DFT results

NbZrSi2O8 (space group Amm2), at 1.5 GPa
functional: revPBE
calculated Eg: 0.00 eV

BaAl2HfO6 (space group Imm2, No. 44)
functional: RPBE
calculated Eg: 3.94 eV

MgTiInC (space group P-6m2, No. 187)
functional: DFT (PBEsol)
calculated Eg: 0.00 eV

CuAl3 (space group P4/mmm, No. 123)
functional: DFT (PBE)
calculated Eg: 0.00 eV

21R-silicon carbide, +3% uniaxial strain along [1-100]
functional: DFT (PBE)
calculated Eg: 1.62 eV
experimental value: unstrained SiC (21R, R3m): band gap 2.86 eV (4.2 K, indirect, exciton gap (exciton binding energy not added))

ordered Mg0.5Zn0.5 (space group Pmma, No. 51)
functional: BLYP
calculated Eg: 0.00 eV
experimental value: band gap 0 eV (oP4 (AuCd type), a metal, no gap)

TiCoNiSi6 (space group P3m1, No. 156), -1% uniaxial strain along [1-100]
functional: DFT (PBE)
calculated Eg: 0.00 eV

SnSSe, 2D sheet, +1.5% biaxial strain in its plane
functional: PBEsol+SOC
calculated Eg: 0.86 eV

ordered GaTe0.25Se0.5S0.25 (space group Cm, No. 8), +2.4% biaxial strain in the (001) plane, other dimensions held
functional: DFT (LDA)
calculated Eg: 0.28 eV

BaPtPb (space group P-6m2, No. 187)
functional: LAK
calculated Eg: 0.00 eV

half-Heusler HfPtSn
functional: PBE0
calculated Eg: 1.90 eV

FeC2N2S2 (space group P-1, No. 2), -1.6% biaxial strain in the (001) plane
functional: optB88-vdW
calculated Eg: 0.26 eV
experimental value: unstrained FeC2N2S2 (C2/m): band gap 3.2 eV (powder, diffuse reflectance)